Q: What does HSE06+D3(BJ) give for Sb3AsS6 (P21/m)?
A: The theoretical widest gap near the Fermi level is 0.833 eV and the theoretical gap between filled and empty levels is 0.833 eV.

Task: estimate the DFT (r2SCAN) result for Cd substituting for Al (4-fold site) in Ca2Al2O5 (Ima2) (1 in 8) (remark: doubtful: the moment doesn't fit the electron count, so bands are partly filled on this k-mesh).
Answer: theoretical widest gap near the Fermi level 3.711 eV and theoretical gap between filled and empty levels 0.000 eV

Task: estimate the r²SCAN+rVV10 result for a neutral C vacancy (next to 2 C) in C3Se2Cl4 (P21/m) (36-atom cell).
Answer: theoretical widest gap near the Fermi level 0.609 eV and theoretical gap between filled and empty levels 0.521 eV

Task: estimate the hybrid DFT (HSE06) result for trigermanium tetranitride (Ge3N4) (P31c).
Answer: theoretical widest gap near the Fermi level 3.807 eV and theoretical gap between filled and empty levels 3.807 eV

Task: estimate the hybrid DFT (HSE06) result for Ge on the P site (site 1 of 2) in Al2NP (Cm) (1 out of 8) (remark: doubtful: a missing or small moment may come from starting with too little spin, or none).
Answer: theoretical widest gap near the Fermi level 0.696 eV, net spin moment of the cell 0.000 μB and largest spin moment on one atom 0.000 μB

Task: estimate the hybrid DFT (HSE06) result for a Mo substitutional (site 2 of 2) in 4H-germanium (1 out of 32).
Answer: theoretical widest gap near the Fermi level 0.430 eV, theoretical gap between filled and empty levels 0.430 eV, net spin moment of the cell 2 μB and largest spin moment on one atom 1.770 μB

In the lab, Si3N4 (P31c) shows an optical gap of 5.6 eV (powder, diffuse reflectance edge).
Task: estimate the BLYP result for α-trisilicon tetranitride (P31c).
Answer: theoretical widest gap near the Fermi level 4.876 eV and theoretical gap between filled and empty levels 4.876 eV

Q: What does hybrid DFT (HSE06) give for Cu substituting for Zn in Ag2ZnSiO4 (Pc) (1 in 4)?
A: The theoretical widest gap near the Fermi level is 2.113 eV, the theoretical gap between filled and empty levels is 2.113 eV, the net spin moment of the cell is 1 μB and the largest spin moment on one atom is 0.767 μB.